trigonal ordered Sr0.5Ca0.5CuSb (P-3m1), substitutional Pt on the Cu site, 1 in 8 | DFT-PBE | ΔE_sub -0.83 eV
monoclinic magnesium metasilicate (MgSiO3) (C2/m) | rigid-ion Morse (force field) (remark: without LO-TO splitting) | maximum zone-center phonon frequency (no LO-TO splitting) 924 cm⁻¹ [observed: MgSiO3 (R-3): highest zone-centre phonon 802 cm⁻¹ (powder, 293 K, Raman spectroscopy)]
Nb1 S3 Se1 W1, neutral W vacancy in a sheet, 36-atom cell, from the pure elements | DFT (LDA) (remark: doubtful: it includes the strain energy of another functional's geometry) | formation energy E_f 5.45 eV
FeB-type titanium monosilicide | DFT-PBEsol | formation energy -0.85 eV atom⁻¹ [observed: formation enthalpy -143 kJ/mol (mass spectrometry)]